Calculations on CuIrRu in P4/nmm with r2SCAN yield an atomic volume of 13.2 Å^3/atom.
Calculations on Al₄Cu₂IrRu in Cmm2 with PBEsol yield an atomic volume of 13.2 Å^3/atom.
Calculations on Cd3Zn3S2Te4 in P3m1 with PBEsol yield an atomic volume of 27.8 Å^3/atom.
With TM, we obtain for SrAu2ZnGa in I-4m2 an atomic volume of 21.1 Å^3/atom.
Calculations on Ca2MgGa3 in R-3m with BLYP yield an atomic volume of 23.4 Å^3/atom.
Calculations on Hf3Cu2Zn in P4/mmm with HSE06 yield an atomic volume of 17.4 Å^3/atom.
With HSE06, we obtain for PdSn2 in I4/mcm an atomic volume of 20.9 Å^3/atom. In experiments on PdSn2 (I41/acd), the volume is 21.37 Å³/atom (diffraction).
With r2SCAN, we obtain for InSScSe₃Zn in P1 an atomic volume of 27.0 Å^3/atom.
Calculations on ZrHf3C4 in Cmmm with LAK yield an atomic volume of 12.8 Å^3/atom.
Calculations on AuAsS in Cm with LDA (remark: doubtful: it relaxed to a cell whose proportions differ from the given one's by over 8%) yield an atomic volume of 18.8 Å^3/atom.
With mBEEF, we obtain for AsCu₂GaSe₄ in I-42m an atomic volume of 23.2 Å^3/atom.
Calculations on GaAlB2Sb4 in Amm2 with r2SCAN yield an atomic volume of 23.4 Å^3/atom.